Computed values

## BiICl2 in C2/m
DFT-HSE06 results
calculated bandgap energy: 3.35 eV

## InAg3F6 in P2_1/c
DFT-HSE06 results
calculated bandgap energy: 2.73 eV

## ScFeRbF6 in C2
DFT-HSE06 results
calculated bandgap energy: 4.13 eV

## NaCuScCl5 in C2/c
DFT-HSE06 results
calculated bandgap energy: 3.16 eV

## Ag2PtCa3 in Cmmm
DFT-r2SCAN results
calculated bandgap energy: 0.00 eV

## C23H18Ag2N12 in P1
DFT-HSE06 results
calculated bandgap energy: 3.57 eV

## TlSbAs2O8 in P-3
DFT-r2SCAN results
calculated bandgap energy: 2.76 eV

## (NH4)2CuF4·2H2O in C2/c
DFT-HSE06 results
calculated bandgap energy: 4.97 eV

## silver bismuth sulfide in C2/c
DFT-HSE06 results
calculated bandgap energy: 1.73 eV
measured: AgBiS2 (phase not stated): band gap = 0.9 eV (reflectivity)

## KPtPaTe3 in Cmcm
DFT-HSE06 results
calculated bandgap energy: 0.94 eV

## gallium tantalate in C2/m
DFT-HSE06 results
calculated bandgap energy: 5.82 eV
measured: GaTaO4 (P2/c): band gap = 4.61 eV (powder, diffuse reflectance)

## CaAlO(BO3) in Ccc2
GW (G0W0@r2SCAN) results
calculated bandgap energy: 7.99 eV